Computed values

crystal	space group	method	result	expt.
body-centered cubic tungsten	-	DFT (LDA)	C44 152.3 GPa; isotropic Poisson ratio (VRH) 0.294; longitudinal acoustic velocity (polycrystalline average) 5.267 km s⁻¹; transverse elastic wave velocity in the polycrystal 2.844 km s⁻¹; θD from elastic constants 380.3 K	C44 151 GPa (bcc, single crystal, 298 K), Poisson's ratio 0.28 (wire), longitudinal speed of sound 5410 m/s, transverse speed of sound 2.9 km/s, Debye temperature 383 K (compiled low-temperature limit)
Bi3N5	Imm2	PET-OMat-S (machine-learned potential)	lowest zone-centre optic mode frequency (negative when imaginary) 66.56 1/cm	-
W3TaSi5	Cm	rev-vdW-DF2	DOS near EF (about ±0.2 eV) 0.380 states/eV per atom	-
ordered K0.5Rb0.5MnF3	Fm-3m	DFT-HSE06	total magnetic moment per atom 0.00 μ_B/atom	-